Compound	Symmetry	System	Method	Remark	Result	experiment
hexagonal HfZnNiAl	P6₃mc	-	HSE06	-	computed band gap 0.00 eV	-
kesterite CZTSe	-	(001) in-plane biaxial strain of +1%	r2SCAN	-	lowest Γ-point phonon frequency excluding acoustic modes (imaginary reported as negative) 60.86 cm-1; isotropic average of the lattice thermal conductivity tensor at 300 K 6.486 W/mK; lattice thermal conductivity κ_⊥ (normal to c) at 300 K 6.416 W/mK; c-axis lattice thermal conductivity at 300 K 6.627 W/mK; isotopically pure lattice thermal conductivity κ_pure at 300 K, averaged over x, y and z 6.548 W/mK	unstrained Cu2ZnSnSe4 (I-4): thermal conductivity = 3.2 W/(m K)
Al3As2Bi	P3m1	-	r2SCAN0	-	computed smallest valence-to-conduction band gap at the same k-point 1.530 eV	-
cubic potassium trifluorozincate	-	-	PBEsol	-	V/N 13.3 Å^3/atom	volume = 13.29 Å³/atom (diffraction)
TaCuAl	P-62m	on the lattice of TaIrAl	HSE06	-	computed band gap 0.00 eV	-
monoclinic PtPdTl	C2/m	-	PBEsol	-	near-Fermi-level density of states (DOS, window half-width ≈ 0.2 eV) 0.333 states/eV per atom; Hill shear modulus 42.20 GPa; VRH-averaged elastic modulus E 116.6 GPa; ν_VRH 0.382; longitudinal sound velocity v_l (polycrystalline) 3.660 km/s; transverse sound velocity v_t of the polycrystalline aggregate 1.600 km/s	-
orthorhombic Zn₂PtO₄	Cmmm	-	rMS-RPBEl	doubtful	harmonic average of the effective mass of holes over crystal directions 1.070 mₑ	-
cubic ordered Zr₃In₀.₅Ga₀.₅	Pm3̄	-	mBEEF	-	near-Fermi-level density of states (DOS, window half-width ≈ 0.2 eV) 1.067 states/eV per atom	-
MoNiRu	P-6m2	on the lattice of MoNiCu	r2SCAN	-	near-Fermi-level density of states (DOS, window half-width ≈ 0.2 eV) 1.214 states/eV per atom; average Fermi velocity 3.365 10⁵ m/s; degree of spin polarisation around E_F 7.17 %; largest local spin magnetic moment μ_spin 0.477 μB	-
hexagonal Sc₂CSb	P6₃/mmc	lattice parameters set to Ti₂CSb values	CHGNet 0.3.0 (machine-learned potential)	-	lowest Γ-point phonon frequency excluding acoustic modes (imaginary reported as negative) 57.29 cm-1	-
trigonal TiMoSSe₃	P3m1	(0001) in-plane biaxial strain of +1.6%	r2SCAN+D3(BJ)	-	out-of-plane strain normal to (0001) -0.731 %	-
cubic MgHfCoGa	F4̄3m	lattice parameters set to MgHfRhGa values	HSE06	-	computed band gap 0.00 eV	-
tetragonal Zn₃GaO₄	I4̄2m	-	SevenNet-0 (machine-learned potential)	-	formation energy from the elements -1.39 eV/atom	-
orthorhombic BaCaIrAgN	Imma	(001) in-plane biaxial strain of -1%	HSE06	without LO-TO splitting	maximum zone-center phonon frequency (no LO-TO splitting) 883 cm-1	-
monoclinic Au₄SnSiBi₄	Pm	-	r2SCAN	-	formation energy from the elements 0.08 eV/atom	-
tetragonal Li₄PoTe	P4/mmm	-	optPBE-vdW	-	ΔH_mix relative to Li₂Po (Fm3̄m) and Li₂Te (Fm3̄m) 1.783 meV per atom	-
monoclinic Ta₃Ge₅As	C2	-	PBEsol	-	V/N 15.9 Å^3/atom	-
NaSrInF6	P312	at 10 GPa	LDA	-	V/N 13.0 Å^3/atom	-
Bi2S2Te	C2/m	+0.75% uniaxial strain along [100]	rev-vdW-DF2	-	lowest Γ-point phonon frequency excluding acoustic modes (imaginary reported as negative) 46.23 cm-1	-
tetragonal HfRhPtAl	I4̄m2	-	PBEsol	-	near-Fermi-level density of states (DOS, window half-width ≈ 0.2 eV) 0.198 states/eV per atom; average Fermi velocity 3.931 10⁵ m/s; Hill shear modulus 61.96 GPa; VRH-averaged elastic modulus E 168.9 GPa; elastic stiffness c11 235.2 GPa; elastic stiffness c12 192.7 GPa	-
tetragonal BaCuCrAs₂	I4̄m2	-	PBEsol	-	V/N 20.8 Å^3/atom	-
LuTaGe4	Amm2	-	SCAN+rVV10	-	near-Fermi-level density of states (DOS, window half-width ≈ 0.2 eV) 0.255 states/eV per atom	-
orthorhombic SiH₃I	Pmn2₁	at p = 1.5 GPa	HSE06+D3	-	first-shell H bond distance (max.) 1.476 Å; volumetric change -20.32 %	-
tetragonal cobalt digermanide (CoGe₂)	I4/mcm	-	r2SCAN	-	V/N 13.7 Å^3/atom	-
monoclinic Cu₂SiSe₃	Cc	-	HSE06	without LO-TO splitting	maximum zone-center phonon frequency (no LO-TO splitting) 451 cm-1	-
tetragonal Cu₅NiCo₂	I4/mmm	-	PET-OMat-S (machine-learned potential)	-	formation energy from the elements 0.16 eV/atom	-
SrLuCuS3	Cmcm	-	r2SCAN	-	V/N 21.1 Å^3/atom	volume = 21.15 Å³/atom (298 K, diffraction)
Sn3Si7	I-4m2	-	SevenNet-l3i5 (machine-learned potential)	-	elastic stiffness c44 26.55 GPa; ν_VRH 0.325; Vickers hardness (empirical model) 4.057 GPa; longitudinal sound velocity v_l (polycrystalline) 5.263 km/s; transverse sound velocity v_t of the polycrystalline aggregate 2.679 km/s; Debye temperature from elastic constants 307.7 K	-
rhombohedral CdHg₂Zn₂Te₅	R3m	-	PBE0-1/3	-	V/N 32.4 Å^3/atom	-
triclinic ZnGa₂STe₃	P1	-	mBJ	-	electron effective mass 0.27 mₑ	-
rhombohedral lithium indium oxide (LiInO₂)	R3̄m	-	PBEsol	-	elastic stiffness c33 144.8 GPa; elastic stiffness c44 33.57 GPa; ν_VRH 0.295; longitudinal sound velocity v_l (polycrystalline) 5.326 km/s; transverse sound velocity v_t of the polycrystalline aggregate 2.870 km/s; Debye temperature from elastic constants 431.4 K	-
rhombohedral Hf₂VC₂	R3̄m	-	PBEsol	-	near-Fermi-level density of states (DOS, window half-width ≈ 0.2 eV) 0.627 states/eV per atom; Hill shear modulus 59.91 GPa; VRH-averaged elastic modulus E 161.2 GPa; elastic stiffness c11 362.6 GPa; elastic stiffness c12 67.04 GPa; elastic stiffness c13 91.82 GPa	-